Simulation summary

mBEEF run on GeSi₅C₂ (Pmm2, no. 25), +3.6% uniaxial strain along [100] finished: density of electronic states g(E) within roughly 0.2 eV on either side of the Fermi level = 0.025 states/eV per atom, strain energy per atom = 13.86 meV atom⁻¹, applied uniaxial stress (σ > 0 for tension) = 8.194 GPa
MACE-MPA-0 (machine-learned potential) run on In₅AlAs₂Sb₄ (P3m1, no. 156), +2% biaxial strain in the (0001) plane, other dimensions held finished: softest optical mode frequency at q = 0 (negative if unstable) = 22.67 cm^-1
HSE06+D3(BJ) run on rhombohedral As₂Te₃, -1.6% biaxial strain in the (0001) plane finished: cell volume per atom = 26 Å³/atom [observed: unstrained As2Te3 (C2/m): volume 28.35 Å³/atom (300 K, diffraction)]
HSE06 hybrid DFT run on CdSiCl₆ (R3̄, no. 148) (remark: doubtful: it includes the strain energy of another functional's geometry) finished: ΔHf = -1.0 eV per atom
optB88-vdW run on TaAu4 (C2/m) finished: density of electronic states g(E) within roughly 0.4 eV on either side of the Fermi level = 0.660 states/eV per atom
HSE06 hybrid DFT run on half-Heusler ZrIrSb finished: softest optical mode frequency at q = 0 (negative if unstable) = 176.1 cm^-1
M06-SX run on HfPd2Al (P63/mmc) finished: calculated Eg = 0.0 eV [observed: HfPd2Al (L2_1, Fm-3m): band gap 0 eV (a metal, no gap)]
DFT (PBEsol) run on Sr₂CdAsSb (Cmc2₁, no. 36), +1.5% biaxial strain in the (010) plane finished: strain energy per atom = 3.362 meV atom⁻¹, ⟨σ∥⟩ (tension positive) = 1.163 GPa
PET-MAD-S 1.6 (machine-learned potential) run on Sc3LiAl2 (P4/mmm) finished: softest optical mode frequency at q = 0 (negative if unstable) = 123.8 cm^-1
r2SCAN meta-GGA run on HgZn₇S₆Te₂ (P3m1, no. 156), +3% biaxial strain in the (0001) plane finished: softest optical mode frequency at q = 0 (negative if unstable) = 21.64 cm^-1, average lattice thermal conductivity at 300 K = 2.660 W m-1 K-1, lattice thermal conductivity κ⊥ (normal to c) at 300 K = 3.214 W m-1 K-1, κl,avg (300 K, no isotope scattering) = 2.716 W m-1 K-1
optB88-vdW run on Ag₂LiAsTeSe₃ (P1, no. 1) finished: CBM effective mass = 0.11 m0
r²SCAN+D4 run on SrCu₂O₂ (I4₁/amd, no. 141), -1.6% uniaxial strain along [110] finished: static relative permittivity = 13
r2SCAN meta-GGA run on Ca4Ru3IrGa2Si2 (Fmm2) finished: average distance from Ru to its 4 nearest neighbors = 2.443 Å
rSCAN run on BaInSb (P3m1, no. 156) finished: harmonic average of the effective mass of holes over crystal directions = 0.211 m0
DFT (PBEsol) run on ZrMoSi (Pnma) finished: density of electronic states g(E) within roughly 0.4 eV on either side of the Fermi level = 0.472 states/eV per atom, VRH shear modulus G = 106.0 GPa, Hill-averaged Young's modulus = 268.4 GPa, Poisson's ratio (Voigt–Reuss–Hill average) = 0.266, longitudinal acoustic velocity (polycrystalline average) = 6.794 km/s, polycrystalline shear wave velocity = 3.834 km/s
PET-OMat-S (machine-learned potential) run on Sc₆SbAs₂Se₃ (C2/m, no. 12) finished: K0 = 78 GPa
DFT (PBEsol) run on HfNb₂N (P4/nmm, no. 129) finished: calculated Eg = 0.0 eV
PET-OMat-S (machine-learned potential) run on BaSr₇Sn₁₆ (Pm, no. 6) finished: K0 = 23 GPa
DFT-LDA run on MgCu2PbTe4 (I-42m) finished: density of electronic states g(E) within roughly 0.2 eV on either side of the Fermi level = 0.226 states/eV per atom
r²SCAN+SOC run on ZrCu3S4 (P-43m), on the lattice of TiCu3S4 (remark: doubtful: the average over energy may be far from the value at the Fermi level itself, and can even change the other way) finished: density of electronic states g(E) within roughly 0.2 eV on either side of the Fermi level = 0.935 states/eV per atom
HSE12s run on SrIrZn₂ (R3m, no. 160), -1.5% biaxial strain in the (0001) plane (remark: without LO-TO splitting) finished: highest-frequency Γ mode without LO–TO splitting = 239 cm^-1
PET-OMat-S (machine-learned potential) run on Mn₂Fe₃ (Fmmm, no. 69) finished: cell volume per atom = 11 Å³/atom
r2SCAN meta-GGA run on Ga₄PAsSb₂ (Amm2, no. 38) finished: CBM effective mass = 0.05 m0
DFT (PBEsol) run on IrCo₂AlGa₂ (I4mm, no. 107) finished: density of electronic states g(E) within roughly 0.4 eV on either side of the Fermi level = 0.439 states/eV per atom, DOS spin polarization near EF = 10.61 %, VRH shear modulus G = 98.32 GPa, Hill-averaged Young's modulus = 255.5 GPa, maximum zone-centre vibrational frequency of the computational cell = 356.4 cm^-1, highest spin moment of any atom = 0.264 μ_B
HSE06 hybrid DFT run on paraelectric BaAl₂O₄ finished: calculated Eg = 5.6 eV [observed: BaAl2O4 (P63): band gap 5.8 eV (approximate)]
r²SCAN+rVV10 run on Ti₃S₂Se₄ (P3̄m1, no. 164) finished: ΔHf = -1.4 eV per atom
HSE06 hybrid DFT run on ScAgPtZn (F-43m) finished: calculated Eg = 0.0 eV
DFT (PBEsol) run on SrMg₂H₆ (P4/mmm, no. 123), at 16 GPa (remark: without LO-TO splitting) finished: highest-frequency Γ mode without LO–TO splitting = 2323 cm^-1
DFT (PBEsol) run on TiAg₂Sb (P4/mmm, no. 123) finished: elastic constant C13 = 80.35 GPa, elastic constant C33 = 150.3 GPa, elastic constant C44 = 45.50 GPa, intraband plasma frequency ωp (isotropic average) = 3.748 eV, ωp (basal plane) = 4.247 eV, intraband plasma energy for polarisation parallel to the c axis = 2.461 eV
evGW@r²SCAN run on Sb₂SnSe₅ (P1, no. 1), -0.8% biaxial strain in the (001) plane finished: calculated Eg = 2.6 eV
HSE06 hybrid DFT run on Li₂CdSnBr₆ (R3, no. 146), -0.75% biaxial strain in the (10-10) plane finished: calculated lowest direct band-gap energy E_dir = 3.467 eV, strain energy per atom = 0.362 meV atom⁻¹, ⟨σ∥⟩ (tension positive) = -0.283 GPa
r²SCAN+SOC run on Rh₅Sn₃ (Cmmm, no. 65) finished: calculated Eg = 0.0 eV